Computed values

celestine (SrSO4) (Pnma) | SCAN | isotropic shear modulus: 29.0 GPa | isotropic Young's modulus: 77.0 GPa | isotropic Poisson's ratio: 0.328 | elastic constant C11: 130 GPa | elastic constant C12: 53.1 GPa | elastic constant C13: 56.0 GPa; vs measured: shear modulus 21.4 GPa (celestite, isotropic polycrystalline average), Poisson's ratio 0.38 (celestite, isotropic polycrystal average)
BiAgCs2Br6 double perovskite | PBE+D3 | isotropic shear modulus: 9.22 GPa | isotropic Young's modulus: 24.6 GPa | isotropic Poisson's ratio: 0.333 | elastic constant C11: 41.8 GPa | elastic constant C12: 15.9 GPa | elastic constant C13: 15.9 GPa; vs measured: Young's modulus 22.6 GPa, C11 44.5 GPa (by inelastic x-ray scattering, on a single crystal), C12 19.4 GPa (single crystal, 293 K, Brillouin light scattering)
gamma'-MoC (P6_3/mmc) | r2SCAN+D4 | isotropic shear modulus: 142 GPa | isotropic Young's modulus: 376 GPa | isotropic Poisson's ratio: 0.323 | elastic constant C11: 546 GPa | elastic constant C12: 164 GPa | elastic constant C13: 324 GPa; vs measured: MoC (hexagonal): Poisson's ratio 0.204
C15 Cr2Nb (Fd-3m) | MS2 | isotropic shear modulus: 41.2 GPa | isotropic Young's modulus: 117 GPa | isotropic Poisson's ratio: 0.421 | elastic constant C11: 275 GPa | elastic constant C12: 232 GPa | elastic constant C13: 232 GPa; vs measured: shear modulus 79.6 GPa (experiment quoted from Chu et al. 1995), Young's modulus 220 GPa (Laves), Poisson's ratio 0.34 (experiment quoted from Chu et al. 1995)
NaBrO3 (P2_13) | LAK | isotropic shear modulus: 20.6 GPa | isotropic Young's modulus: 52.7 GPa | isotropic Poisson's ratio: 0.276 | elastic constant C11: 72.8 GPa | elastic constant C12: 22.4 GPa | elastic constant C13: 22.4 GPa; vs measured: shear modulus 16.69 GPa (cubic, single crystal, 300 K, Hill average of single-crystal constants, adiabatic, ultrasonic pulse), Poisson's ratio 0.263 (cubic, single crystal, 300 K, Hill average of single-crystal constants, adiabatic, ultrasonic pulse), C11 54.5 GPa (cubic, single crystal, 298 K), C12 16.28 GPa (single crystal)
Sn5Cu6 (C2/c) | HSE06+D3 | isotropic shear modulus: 55.0 GPa | isotropic Young's modulus: 140 GPa | isotropic Poisson's ratio: 0.275 | elastic constant C11: 185 GPa | elastic constant C12: 66.0 GPa | elastic constant C13: 60.5 GPa; vs measured: shear modulus 32.68 GPa (293 K, from Young's modulus and Poisson's ratio measured in compression), Young's modulus 85.56 GPa (293 K, static compression test), Poisson's ratio 0.31 (ultrasonic pulse-echo)
CsCl-type CsI (Pm-3m) | revTPSS | isotropic shear modulus: 6.85 GPa | isotropic Young's modulus: 16.8 GPa | isotropic Poisson's ratio: 0.227 | elastic constant C11: 21.9 GPa | elastic constant C12: 4.4 GPa | elastic constant C13: 4.4 GPa; vs measured: shear modulus 7.1 GPa (cubic, 293 K, polycrystalline average calculated from single-crystal elastic data), Young's modulus 18 GPa (cubic, 293 K, polycrystal average from single-crystal data), Poisson's ratio 0.27 (cubic, polycrystal, 293 K), C11 24.6 GPa (CsCl structure, 298 K, adiabatic), C12 6.67 GPa (single crystal, 300 K)
Al2ZnO4 spinel | B3LYP | isotropic shear modulus: 111 GPa | isotropic Young's modulus: 282 GPa | isotropic Poisson's ratio: 0.268 | elastic constant C11: 296 GPa | elastic constant C12: 155 GPa | elastic constant C13: 155 GPa; vs measured: shear modulus 95.1 GPa (gahnite, Voigt-Reuss-Hill average, Brillouin scattering), Young's modulus 282 GPa (polycrystal), C11 295 GPa (spinel, single crystal, 298 K, Brillouin scattering), C12 163 GPa (spinel, single crystal, 298 K, Brillouin scattering)
wurtzite GaN (P63mc) | revTPSS | isotropic shear modulus: 98.4 GPa | isotropic Young's modulus: 250 GPa | isotropic Poisson's ratio: 0.272 | elastic constant C11: 326 GPa | elastic constant C12: 127 GPa | elastic constant C13: 94.3 GPa; vs measured: shear modulus 118 GPa, Young's modulus 290 GPa, Poisson's ratio 0.23 (wurtzite), C11 390 GPa (wurtzite, single crystal, bulk), C12 145 GPa (298 K), C13 106 GPa (single crystal, 300 K)
rutile MnF2 (P4_2/mnm) | LDA | isotropic shear modulus: 27.3 GPa | isotropic Young's modulus: 75.6 GPa | isotropic Poisson's ratio: 0.384 | elastic constant C11: 119 GPa | elastic constant C12: 103 GPa | elastic constant C13: 90.7 GPa; vs measured: shear modulus 29.99 GPa (rutile, 293 K, Hill average of single-crystal constants, pulse ultrasonic), Poisson's ratio 0.346 (rutile, 298 K, Hill average from single-crystal elastic constants, ultrasonic pulse), C11 102.4 GPa (rutile, single crystal, 300 K, ultrasonic velocity), C12 78 GPa (rutile, single crystal, resonance frequency), C13 70.9 GPa (rutile, single crystal, ultrasonic light diffraction)
delta-NbN | r2SCAN+D3 | isotropic shear modulus: 136 GPa | isotropic Young's modulus: 359 GPa | isotropic Poisson's ratio: 0.321 | elastic constant C11: 733 GPa | elastic constant C12: 135 GPa | elastic constant C13: 135 GPa; vs measured: shear modulus 165 GPa (Voigt average of elastic constants measured by neutron scattering), Young's modulus 360 GPa (cubic, 298 K), Poisson's ratio 0.26 (sound velocity), C11 608 GPa (295 K, neutron scattering), C12 134 GPa (295 K, neutron scattering)
Nb2SnC MAX phase (P63/mmc) | BEEF-vdW | isotropic shear modulus: 81.1 GPa | isotropic Young's modulus: 208 GPa | isotropic Poisson's ratio: 0.281 | elastic constant C11: 253 GPa | elastic constant C12: 94.8 GPa | elastic constant C13: 120 GPa; vs measured: Young's modulus 216 GPa (211 MAX phase)
La2Zr2O7 (Fd-3m) | revTPSS | isotropic shear modulus: 86.0 GPa | isotropic Young's modulus: 220 GPa | isotropic Poisson's ratio: 0.276 | elastic constant C11: 271 GPa | elastic constant C12: 110 GPa | elastic constant C13: 110 GPa; vs measured: shear modulus 94.2 GPa (pyrochlore, ceramic, 298 K, fully dense value, ultrasonic pulse-echo), Young's modulus 238.8 GPa (pyrochlore, ceramic, 298 K, fully dense value, ultrasonic pulse-echo), Poisson's ratio 0.28
rock salt RbBr (Fm-3m) | HSE06+D3 | isotropic shear modulus: 7.42 GPa | isotropic Young's modulus: 19.3 GPa | isotropic Poisson's ratio: 0.298 | elastic constant C11: 41.6 GPa | elastic constant C12: 3.1 GPa | elastic constant C13: 3.1 GPa; vs measured: shear modulus 6.35 GPa (rock salt, single crystal, 300 K, Hill average of measured single-crystal constants, ultrasonic pulse), Young's modulus 16.71 GPa (NaCl structure, polycrystal, 298 K, Voigt-Reuss-Hill average of single-crystal constants, from single-crystal elastic constants), Poisson's ratio 0.301 (rock salt, single crystal, 300 K, Hill average of measured single-crystal constants, ultrasonic pulse), C11 31.52 GPa (cubic, single crystal, 300 K), C12 4.9 GPa (rock-salt)
AlCaLiF6 (P-31c) | optB88-vdW | isotropic shear modulus: 38.5 GPa | isotropic Young's modulus: 98.0 GPa | isotropic Poisson's ratio: 0.273 | elastic constant C11: 121 GPa | elastic constant C12: 43.3 GPa | elastic constant C13: 52.7 GPa; vs measured: Young's modulus 110 GPa (single crystal)
rock salt BaSe | r2SCAN+rVV10 | isotropic shear modulus: 23.6 GPa | isotropic Young's modulus: 59.4 GPa | isotropic Poisson's ratio: 0.257 | elastic constant C11: 95.4 GPa | elastic constant C12: 13.4 GPa | elastic constant C13: 13.4 GPa
Mn2BiO5 (Pbam) | PBEsol | isotropic shear modulus: 74.3 GPa | isotropic Young's modulus: 193 GPa | isotropic Poisson's ratio: 0.296 | elastic constant C11: 183 GPa | elastic constant C12: 113 GPa | elastic constant C13: 102 GPa
cubic ZnTe | revPBE+D3 | isotropic shear modulus: 22.4 GPa | isotropic Young's modulus: 58.6 GPa | isotropic Poisson's ratio: 0.307 | elastic constant C11: 69.1 GPa | elastic constant C12: 41.4 GPa | elastic constant C13: 41.4 GPa; vs measured: shear modulus 23.5 GPa, Young's modulus 61 GPa (literature aggregate value), Poisson's ratio 0.3, C11 71.5 GPa (cubic, single crystal, 298 K), C12 40.7 GPa (300 K)
monoclinic TaInO4 | r2SCANh | isotropic shear modulus: 79.0 GPa | isotropic Young's modulus: 209 GPa | isotropic Poisson's ratio: 0.323 | elastic constant C11: 284 GPa | elastic constant C12: 163 GPa | elastic constant C13: 163 GPa
vaesite (NiS2) | PBE0 | isotropic shear modulus: 67.3 GPa | isotropic Young's modulus: 161 GPa | isotropic Poisson's ratio: 0.199 | elastic constant C11: 180 GPa | elastic constant C12: 43.7 GPa | elastic constant C13: 43.7 GPa
tellurantimony (Sb2Te3) | vdW-DF-cx | isotropic shear modulus: 24.2 GPa | isotropic Young's modulus: 60.2 GPa | isotropic Poisson's ratio: 0.241 | elastic constant C11: 79.8 GPa | elastic constant C12: 19.5 GPa | elastic constant C13: 27.1 GPa; vs measured: shear modulus 18 GPa (polycrystal, 300 K, resonant ultrasound), Young's modulus 45 GPa (polycrystal, 300 K, resonant ultrasound)
skutterudite CoAs3 (Im-3) | vdW-DF-cx | isotropic shear modulus: 90.3 GPa | isotropic Young's modulus: 219 GPa | isotropic Poisson's ratio: 0.211 | elastic constant C11: 266 GPa | elastic constant C12: 56.1 GPa | elastic constant C13: 56.1 GPa
YAG (Al5Y3O12) (Ia-3d) | vdW-DF3-opt2 | isotropic shear modulus: 107 GPa | isotropic Young's modulus: 267 GPa | isotropic Poisson's ratio: 0.252 | elastic constant C11: 318 GPa | elastic constant C12: 109 GPa | elastic constant C13: 109 GPa; vs measured: shear modulus 114 GPa (single crystal, 295 K, from measured single-crystal elastic constants), Young's modulus 282 GPa, Poisson's ratio 0.25 (single crystal, 295 K, from measured single-crystal elastic constants), C11 333 GPa (cubic), C12 111.2 GPa (295 K)
rock salt CsF (Fm-3m) | r2SCANh | isotropic shear modulus: 10.8 GPa | isotropic Young's modulus: 28.6 GPa | isotropic Poisson's ratio: 0.319 | elastic constant C11: 51.7 GPa | elastic constant C12: 13.6 GPa | elastic constant C13: 13.6 GPa; vs measured: shear modulus 9.61 GPa (NaCl structure, polycrystal, 298 K, Voigt-Reuss-Hill average of single-crystal constants, from single-crystal elastic constants), Young's modulus 25.41 GPa (NaCl structure, polycrystal, 298 K, Voigt-Reuss-Hill average of single-crystal constants, from single-crystal elastic constants), Poisson's ratio 0.318 (Voigt-Reuss-Hill average of Haussühl's measured elastic constants), C11 44.06 GPa (NaCl structure, single crystal, 298 K, adiabatic, ultrasonic), C12 15.4 GPa (rocksalt)